NdTl (Pm-3m): theory against experiment

Volume
- calculated, r²SCAN: 29.34 Å³/atom
- calculated, PBE: 29.86 Å³/atom
- lab: 28.49 Å³/atom (diffraction)